{"compound": "Al₃P₂As", "space_group": "Pmn2₁", "method": "PET-OMAD-S (machine-learned potential)", "Debye temperature derived from elastic moduli [K]": 451.1}
{"compound": "Sr₂LaRuO₆", "space_group": "R3̄", "method": "DFT (PBEsol)", "remark": "not the ground state", "Debye temperature derived from elastic moduli [K]": 364.8}
{"compound": "BeCdHgS₃", "space_group": "P3m1", "method": "DFT (PBEsol)", "Debye temperature derived from elastic moduli [K]": 230.7}
{"compound": "Ta3Ti2W", "space_group": "Cmmm", "method": "HSE06 hybrid DFT", "Debye temperature derived from elastic moduli [K]": 298.5}
{"compound": "CsBeAs", "space_group": "P-6m2", "method": "DFT (PBEsol)", "Debye temperature derived from elastic moduli [K]": 273.1}
{"compound": "CsScS₂", "space_group": "R3̄m", "method": "DFT (PBEsol)", "Debye temperature derived from elastic moduli [K]": 316.1}
{"compound": "AgGaS2", "space_group": "Cc", "method": "DFT (PBEsol)", "remark": "doubtful: it relaxed to a cell whose proportions differ from the given one's by over 8%", "Debye temperature derived from elastic moduli [K]": 258.3, "observed": "AgGaS2 (I-42d): Debye temperature 255 K"}
{"compound": "FeB-type HfSi", "method": "DFT (PBEsol)", "Debye temperature derived from elastic moduli [K]": 405.8}